DFT results

Formula	Space group	Case	expt.	Functional	Remark	Result
hexagonal lithium iodide	-	-1.2% biaxial strain in the (0001) plane	unstrained LiI (Fm-3m): static permittivity = 16.85	GGA-PBE	-	static dielectric constant κ 5.1
HfMoCSi	R3m	-	-	GGA-PBEsol	-	density of states within about 0.2 eV of the Fermi energy 0.439 states/eV per atom; mean Fermi speed 3.649 10⁵ m/s
TaSiC$_{2}$	P3m1	-1% biaxial strain in the (0001) plane	-	PET-OMat-S (machine-learned potential)	-	mean atomic volume 12.2 Å^3/atom
SnZnSe$_{2}$	R3m	-	-	HSE06@PBE	-	calculated bandgap 0.89 eV
Ti$_{8}$Si$_{5}$Ge$_{3}$	C2/m	-	-	r²SCAN	doubtful: it includes the strain energy of another functional's geometry	heat of formation -0.49 eV atom⁻¹
beta-silver bismuth selenide	-	-	AgBiSe2 (P-3m1): formation enthalpy = -94.1 kJ/mol (298 K, EMF)	r²SCAN	-	heat of formation -0.32 eV atom⁻¹
Nb$_{3}$Co$_{3}$GeSi$_{2}$	P$\bar{6}$	-	-	GGA-PBEsol	-	magnetization M 0.12 μB per atom
titanium dioxide	P3$_{2}$21	+0.8% biaxial strain in the (0001) plane	-	Buckingham (force field)	-	lowest zone-center optical phonon frequency (negative if imaginary) 57.64 cm⁻¹
SnSiGe$_{2}$	Pm	-1.5% biaxial strain in the (100) plane	-	r²SCAN	-	density of states within about 0.4 eV of the Fermi energy 0.045 states/eV per atom; energy relative to the unstrained structure 5.685 meV atom⁻¹; ⟨σ$_{∥}$⟩ (tension positive) -2.346 GPa
Ga$_{3}$P$_{2}$N	Cc	+3% uniaxial strain along [100]	-	PET-MAD-S 1.6 (machine-learned potential)	-	mean atomic volume 17.1 Å^3/atom
Ag2PbGeO4	Ama2	-	-	MACE-MPA-0 (machine-learned potential)	-	lowest zone-center optical phonon frequency (negative if imaginary) -53.11 cm⁻¹
ScInN$_{2}$	Pmn2$_{1}$	+2.4% uniaxial strain along [001]	-	r²SCAN	doubtful	directional harmonic mean hole mass ⟨1/m$_{h}$*⟩⁻¹ 1.018 m_e
IrFe$_{2}$Ni	P3m1	-	-	MACE-MPA-0 (machine-learned potential)	-	heat of formation 0.07 eV atom⁻¹
LiCaBi	F$\bar{4}$3m	-	-	MACE-MPA-0 (machine-learned potential)	-	bulk modulus B$_{0}$ 30 GPa
TaNbP2	P3m1	-	-	GGA-PBE	-	mean Fermi speed 2.255 10⁵ m/s
alpha-bismuth	-	at 6 GPa	Bi (R-3m) at ambient pressure: volume = 35.07 Å³/atom (78 K, diffraction)	SevenNet-l3i5 (machine-learned potential)	-	mean atomic volume 32.5 Å^3/atom
hcp Ru	P63/mmc	+2% biaxial strain in the (0001) plane	-	CHGNet 0.3.0 (machine-learned potential)	-	lowest zone-center optical phonon frequency (negative if imaginary) 104.3 cm⁻¹
MoNiSi	F$\bar{4}$3m	on the lattice of MoIrSi	-	GGA-PBEsol	-	density of states within about 0.2 eV of the Fermi energy 0.838 states/eV per atom; mean Fermi speed 1.622 10⁵ m/s; spin polarization near the Fermi level 41.95 %; max. atomic spin moment m$_{s}$ 1.220 Bohr magnetons
GaAlSb$_{2}$	Pm	+0.8% uniaxial strain along [010]	-	HSE06@PBE	-	calculated direct gap E$_{g}$,dir 1.019 eV
vacancy-ordered double perovskite cesium hexachlorostannate	-	-	volume = 30.97 Å³/atom (diffraction)	r²SCAN+SOC	-	mean atomic volume 32.0 Å^3/atom
H$_{2}$SeO$_{4}$	P2$_{1}$2$_{1}$2$_{1}$	+1% uniaxial strain along [010], other dimensions held	-	rev-vdW-DF2	-	energy relative to the unstrained structure -0.058 meV atom⁻¹; σ (uniaxial, tension positive) 0.367 GPa
CrMoN2	P-3m1	+1.5% biaxial strain in the (0001) plane	-	GGA-PBE	doubtful	calculated bandgap 0.00 eV
Sr$_{3}$CuFe$_{2}$O$_{6}$	P4/mmm	+1.6% biaxial strain in the (001) plane	-	GGA-PBEsol	-	density of states within about 0.4 eV of the Fermi energy 0.408 states/eV per atom; spin polarization near the Fermi level -60.96 %; max. atomic spin moment m$_{s}$ 2.737 Bohr magnetons; ⟨σ$_{∥}$⟩ (tension positive) 3.427 GPa
AlW$_{7}$	Cmmm	-	-	MACE-MPA-0 (machine-learned potential)	-	heat of formation 0.00 eV atom⁻¹
GdAu2	P6/mmm	at 3 GPa	-	MACE-MPA-0 (machine-learned potential)	-	mean atomic volume 21.8 Å^3/atom
silicon-III	-	+2% biaxial strain in the (001) plane, other dimensions held	-	SCC-DFTB (tight binding)	-	energy relative to the unstrained structure 11.07 meV atom⁻¹; ⟨σ$_{∥}$⟩ (tension positive) 4.581 GPa
Mo5S4Se6	P-3m1	-	-	rev-vdW-DF2	-	crystallographic density D$_{x}$ 6.212 g/cm^3; mean nearest-neighbour (NN) spacing 2.496 Å; lattice parameter a 3.243 Å; unit-cell parameter c 31.76 Å; average distance from the Mo site to its 6 nearest neighbors 2.507 Å
GaAlO3	R-3c	-	-	PBE+D3(BJ)	doubtful: it includes the strain energy of another functional's geometry	heat of formation -2.40 eV atom⁻¹
HfTi3O8	C222	-3% biaxial strain in the (001) plane, other dimensions held	-	HSE06	-	calculated bandgap 3.78 eV
W$_{3}$MoSe$_{8}$	Pmm2	-	-	HSE06@PBE	-	calculated bandgap 1.23 eV
Pb$_{3}$C$_{2}$Ge	P3m1	-	-	PBEsol+SOC	-	mean atomic volume 21.9 Å^3/atom
In$_{2}$Ga$_{3}$N$_{5}$	R3m	-	-	GFN1-xTB (tight binding)	-	lowest zone-center optical phonon frequency (negative if imaginary) 48.47 cm⁻¹